As measured, BaTiO3 (Amm2) has a volume of 12.85 Å³/atom (diffraction).
Q: What does PBE give for orthorhombic barium metatitanate?
A: The V/N is 13.4 Å³ per atom.

Q: What does r2SCAN give for YOs₂B₃ [Cmcm, #63]?
A: The D_calc is 12.21 g/cm³, the E_hull (compound itself excluded from the hull) is 72 meV atom⁻¹, the atomization energy per atom is 6.96 eV atom⁻¹ and the DOS at E_F is 0.25 per eV per atom.

Q: What does r²SCAN+rVV10 give for Tl₄TbTe₅ [P3m1, #156] (remark: 4f moments left out; the magnetic order is undecided)?
A: The magnetic moment is 0.06 μ_B/atom.

Task: estimate the r2SCAN result for titanite-type CaGe2O5 [C2/c].
Answer: magnetic moment 0.00 μ_B/atom

Q: What does r2SCAN give for Cu₂AlBSe₄ [Pc, #7]?
A: The computed E_g is 1.95 eV.

Task: estimate the r2SCAN result for Nb4BeB3 [Pmm2].
Answer: V/N 11.8 Å³ per atom

Task: estimate the r²SCAN+U result for Cs₂ScVF₆ [I4/mmm, #139].
Answer: D_calc 4.18 g/cm³ and E_hull (compound itself excluded from the hull) 177 meV atom⁻¹

Task: estimate the r2SCAN result for RbSrCd₄ [Pmma, #51].
Answer: D_calc 5.53 g/cm³, atomization energy per atom 1.32 eV atom⁻¹ and DOS at E_F 0.58 per eV per atom

Task: estimate the PBE result for Gd₂MnO₆ [I-42m, #121].
Answer: magnetic moment 0.00 μ_B/atom

Experimentally, CuS (P63/mmc) has a volume of 16.96 Å³/atom (295 K, diffraction).
Task: estimate the r2SCAN result for copper(II) sulphide (CuS) [R-3m, #166].
Answer: V/N 18.0 Å³ per atom

Experiment gives SnSe2 (P-3m1) a density of 6.01 g/cm³ (trigonal) and a cohesive energy of 3.03 eV per atom (heats of formation).
Task: estimate the r²SCAN+rVV10 result for CdI2-type stannic selenide.
Answer: D_calc 5.80 g/cm³, E_hull (compound itself excluded from the hull) -64 meV atom⁻¹ and atomization energy per atom 3.37 eV atom⁻¹

Task: estimate the r2SCAN result for ScCuBeP₂ [P3m1, #156].
Answer: bulk modulus B 113 GPa

Task: estimate the r2SCAN result for FeOsF8 [C2/m].
Answer: μ_0M (r2SCAN) 0.00 T

Task: estimate the PBE result for Cs₂NaGaAs₂ [Ibam, #72].
Answer: V/N 33.0 Å³ per atom

Task: estimate the HSE06 result for TlMoCl6 [Cm].
Answer: magnetic moment 0.00 μ_B/atom

Task: estimate the r²SCAN+U result for V₇O₁₅ [P-1, #2] (remark: the magnetic order is undecided).
Answer: maximum local moment m_max 1.41 μB, volume magnetization μ_0M 0.11 T and energy by which FM order is favored over the best competing order -3 meV per magnetic atom

Q: What does r²SCAN+rVV10 give for Rb₃PbSc₂O₄ [P1, #1]?
A: The computed minimum direct band gap is 0.57 eV.

Q: What does PBEsol+U+V give for Rb2NiFeCl6 [P4/mmm] (element: Ni)?
A: The average linear-response Hubbard U is 6.86 eV, the linear-response inter-site V averaged over the ligands is 0.41 eV and the d-state share of the valence band edge calculated with PBEsol+U+V is 1 %.

Q: What does r2SCAN give for Zr₂Be₃Zn [P6₃/mmc, #194]?
A: The magnetic moment is 0.00 μ_B/atom.

Task: estimate the r²SCAN+rVV10 result for Zn₆Sb₅ [R-3c, #167].
Answer: D_calc 6.46 g/cm³, E_hull (compound itself excluded from the hull) 33 meV atom⁻¹, atomization energy per atom 2.21 eV atom⁻¹ and DOS at E_F 0.37 per eV per atom

Q: What does PBEsol give for HfAuIn [F-43m, #216]?
A: The Bader charge on Au is -1.77 e.

Task: estimate the G0W0@r²SCAN result for Sr2CrSbO6 [C2/m].
Answer: spin-conserving E_g^dir (G0W0/r²SCAN) 3.43 eV, CBM spin splitting (G0W0, r²SCAN starting point) 0.00 eV, fundamental gap from single-shot GW on top of r²SCAN 3.43 eV and valence band edge spin splitting (G0W0 on r2SCAN) 0.00 eV

Q: What does r2SCAN give for LiAgAl₂S₄ [I-4, #82]?
A: The D_calc is 3.01 g/cm³ and the E_hull (compound itself excluded from the hull) is -1 meV atom⁻¹.

Task: estimate the r²SCAN+rVV10 result for (NH2S2Cl)2(S2Cl2)(Cl2)2 [C2].
Answer: V/N 21.8 Å³ per atom